Computed values

AuCu (space group Pm-3m), biaxially strained by -2.4% in the (001) plane by SG4 -> atomic volume 14.2 Å³ per atom; vs observed: unstrained AuCu (P4/mmm): volume = 14.39 Å³/atom (diffraction)